Formula  Space group  System  Functional  Result  experiment
TlBiSSe  C2/m, No. 12  (100) face, 22.6 Å thick film  GGA-PBE  CBM depth below vacuum 3.56 eV  -
WSeS  P-3m1, No. 164  2D form, 3-layer stack  optB88-vdW  calculated lowest direct bandgap 1.767 eV  WSeS (alloy, P63/mmc): optical gap = 1.77 eV (1 layer, micro-photoluminescence peak)
rutile HfO2  -  (001) face, 4.8 Å thick film  HSE  calculated lowest direct bandgap 3.900 eV  bulk HfO2 (phase not stated): smallest direct gap = 5.9 eV
RuAl2  I4/mmm  neutral Al-on-Ru antisite, 27-atom cell  DFT-LDA  calculated highest occupied to lowest unoccupied eigenvalue gap 0.000 eV  -